DFT results

[LDA+SOC] trigonal ZrHf2Se3Te3 (space group P3m1), -1% biaxial strain in the (0001) plane: density of states within about 0.2 eV of the Fermi energy = 0.286 states/eV per atom
[LDA] trigonal ordered W0.5Mo0.5Se1.5Te0.5 (space group P3m1): directionally averaged hole effective mass (harmonic mean) = 1.137 m_e
[HSE06] hexagonal AlBN2 (space group P-6m2): calculated band gap = 3.8 eV
[PBEsol] 211 MAX phase AlV2C: average volume per atom = 12 A^3/atom
[PBE] monoclinic NiSc3Si3 (space group C2/m), -4.5% biaxial strain in the (001) plane: calculated band gap = 0.0 eV
[MACE-MPA-0 (machine-learned potential)] orthorhombic ordered Hg0.5Zn0.5S0.5Se0.5 (space group Pmm2): ΔH_f = -0.4 eV atom⁻¹
[HSE06] rhombohedral SnPbBi2O6 (space group R-3): calculated minimum direct energy gap = 2.877 eV
[PET-OMat-S (machine-learned potential)] trigonal B3P2Sb (space group P3m1) (remark: without LO-TO splitting): highest optical phonon frequency at Γ = 776 cm^-1
[PBE+D2] LiBr (space group P63/mmc), -3% biaxial strain in the (10-10) plane: lowest zone-center optical phonon frequency (negative if imaginary) = 117.1 cm^-1, average high-frequency dielectric constant = 3.619 [observed: unstrained LiBr (Fm-3m): electronic permittivity 3.17]
[PBEsol] Pt3PdGe2Si2 (space group Pm), +0.8% uniaxial strain along [100]: average volume per atom = 16 A^3/atom
[PBE] ordered SnS0.5SeTe0.5, 2D slab: mean nearest-neighbor separation = 2.711 angstrom, thickness between the outermost atoms = 3.456 angstrom, unit-cell edge length a = 3.888 angstrom, lattice parameter b = 6.719 angstrom, Sn-site bond length averaged over the 6 nearest neighbours = 2.764 angstrom
[LDA] Te-I, +1.6% uniaxial strain along [11-20] (remark: without LO-TO splitting): highest optical phonon frequency at Γ = 127 cm^-1 [observed: unstrained Te (P3221): highest zone-centre phonon 142 cm⁻¹ (Raman)]